First-principles data

Formula	Symmetry	System	Theory	Remark	Result	experimental value
tetragonal Gd₂Ge₂O₇ (001)	P4₁2₁2	-	DFT-r2SCAN	-	VBM depth below vacuum 5.9 eV	-
hexagonal ZnTa₂HfC₂ (202̄1)	P6₃/mmc	-	DFT-r2SCAN	perhaps lowered by a distortion	surface energy per unit area 2.3 J/m2	-
cubic AlPd₂Li (331)	Fm3̄m	-	DFT-r2SCAN	-	surface energy per unit area 1.4 J/m2	-
tetragonal ZnCuAgSiS₄	I4̄	-	HSEsol	-	calculated band gap 2.4 eV	-
monoclinic Hg₄MgSeS₄	P2₁	-	r²SCAN+rVV10	-	density 6.72 g/cm³; decomposition energy ΔEd (compound minus competing phases) 51 meV atom⁻¹; cohesive energy 2.46 eV/atom	-
tetragonal Fe₂CuO₄	P4₁22	-	DFT-r2SCAN	-	shear modulus 63 GPa; Young's modulus 169 GPa	Fe2CuO4 (phase not stated): Young's modulus 150 GPa (298 K, approximate)
monoclinic V₇FeAg₇BaF₄₈	Cm	-	DFT-r2SCAN	the magnetic order is undecided	magnetic moment per atom 0.1 Bohr magnetons per atom	-
orthorhombic NiY₂Si₃Se (010)	Cmcm	non-spin-polarized	DFT-r2SCAN	-	workfunction 5.7 eV	-
monoclinic CaGeAs	P2₁/c	-	r²SCAN+rVV10	-	magnetic moment per atom 0.0 Bohr magnetons per atom	-
orthorhombic In₃LuO₆	I2₁2₁2₁	-	DFT-r2SCAN	-	formation energy per atom -2.3 eV/atom	-
monoclinic VLiO₃	C2/c	-	r²SCAN+U	-	density 2.73 g/cm³; decomposition energy ΔEd (compound minus competing phases) -6 meV atom⁻¹	density 3.0005 g/cm³ (monoclinic)
trigonal GaCo₃Fe₂ (101̄2)	P3̄m1	-	DFT-r2SCAN	-	surface energy per unit area 2.4 J/m2	-
tetragonal Co₂LaGe₂	I4/mmm	-	DFT-PBEsol	-	shear modulus 67 GPa; Young's modulus 171 GPa	-
pyrochlore Ta₂Cd₂O₇ (100)	-	-	DFT-r2SCAN	-	surface energy per unit area 1.9 J/m2	-
rhombohedral CoKO₂ (101̄4)	R3̄m	non-spin-polarized	r²SCAN+U+rVV10	-	surface energy per unit area 0.9 J/m2	-
Tl2SiO5	C2/c	-	DFT-r2SCAN	-	magnetic moment per atom 0.0 Bohr magnetons per atom	-
cubic AlBa₂NaO₄	P2₁3	-	DFT-HSE06	-	calculated lowest direct bandgap 4.35 eV; density 4.68 g/cm³; decomposition energy ΔEd (compound minus competing phases) 36 meV atom⁻¹	-
monoclinic Ni₁₈SiSb₁₇	Cm	-	DFT-r2SCAN	-	formation energy per atom -0.2 eV/atom	-
monoclinic Sn₂HfMg₂Se₈ (001)	C2/m	-	r²SCAN+rVV10	-	surface energy per unit area 0.4 J/m2	-
thiogallate-type Al₂CdSe₄ (100)	-	-	r²SCAN+rVV10	-	VBM depth below vacuum 6.2 eV	-
olivine-type Ca₂SiS₄	-	aluminum replacing silicon	the study of a defect (r²SCAN, along one configuration coordinate)	-	width of the acceptor-related luminescence band at room temperature 0.53 eV; Huang–Rhys parameter S of the defect center 27.9	-
triclinic K₆HgPtH₂S₄O₁₂Cl₄	P1	-	DFT-r2SCAN	-	average volume per atom 19 Å^3/atom	-
monoclinic Ti₈O₁₅ (102̄)	C2/m	-	DFT-r2SCAN	-	surface energy per unit area 0.9 J/m2	-
hexagonal Co₅Si (0001)	P6₃/mmc	-	DFT-r2SCAN	-	workfunction 4.7 eV	-
cubic ZnRuLiSb (331)	F4̄3m	-	r²SCAN+rVV10	-	surface energy per unit area 1.0 J/m2	-
hexagonal Bi₃Sc₅ (101̄2)	P6₃/mcm	-	r²SCAN+rVV10	-	surface energy per unit area 1.0 J/m2	-
hexagonal MoTeSe	P6₃mc	-	G₀W₀@r²SCAN (with r²SCAN's spin-orbit coupling added)	-	calculated lowest direct energy gap at the G0W0 level including spin–orbit interaction 1.46 eV; calculated direct QP gap minus fundamental QP gap (G_0W_0, SOC included) 0.44 eV	-
rhombohedral Zr₂PbBaO₆	R3	-	DFT-r2SCAN	-	optical dielectric constant calculated with r2SCAN 5.00	-
hexagonal Zn₃YP₃ (101̄0)	P6₃/mmc	-	DFT-r2SCAN	-	VBM depth below vacuum 4.5 eV	-
trigonal Bi₂BaO₆	P3̄1m	-	DFT-HSE06	-	calculated lowest direct bandgap 2.99 eV; calculated E_gap with SO coupling 2.98 eV; density 6.94 g/cm³; decomposition energy ΔEd (compound minus competing phases) -11 meV atom⁻¹	optical gap 1.93 eV (diffuse reflectance), band gap 2.6 eV (powder, 295 K, diffuse reflectance)
tetragonal SnMgRb₂S₄	I4̄2m	-	r²SCAN+rVV10	-	average volume per atom 26 Å^3/atom	-
cubic PtRuAs (100)	Fm3̄m	-	r²SCAN+rVV10	-	surface energy per unit area 1.8 J/m2	-